DFT-HSE06 run on HfIn2F8 in C2/m, monoclinic (remark: doubtful: it includes the strain energy of another functional's geometry) finished: E_form = -3.10 eV/atom
DFT-PBEsol run on NaLi2WO4 in I-42m finished: E_form = -1.96 eV/atom
DFT-r2SCAN run on Pb4SnSe3Te2 in I4mm, tetragonal finished: E_form = -0.53 eV/atom
PET-OMat-S (machine-learned potential) run on IrGe in P2_1/c, monoclinic finished: E_form = -0.20 eV/atom; vs experiment: IrGe (Pnma): formation enthalpy = -66.21 kJ/mol (direct synthesis calorimetry)
DFT-PBEsol run on Li2Ge2Se3 in C2/m, monoclinic finished: E_form = -0.59 eV/atom
DFT-r2SCAN run on ordered HgSn0.5Ge0.5P2 in I-4, tetragonal finished: E_form = 0.00 eV/atom
DFT-HSE06 run on Pt5AlGe in P4/mmm, tetragonal finished: E_form = -0.73 eV/atom
rev-vdW-DF2 run on C2F6Se in P2_1/m, monoclinic finished: E_form = -1.20 eV/atom
AM05 run on Zn3S2Te in P6_3mc, hexagonal finished: E_form = -0.51 eV/atom
DFT-r2SCAN run on MgIn2SnAs4 in P1, triclinic finished: E_form = -0.40 eV/atom
DFT-PBEsol run on W4Ru3Ir in Fmm2, orthorhombic finished: E_form = -0.03 eV/atom
DFT-r2SCAN run on TiRuRhAl in F-43m finished: E_form = -1.06 eV/atom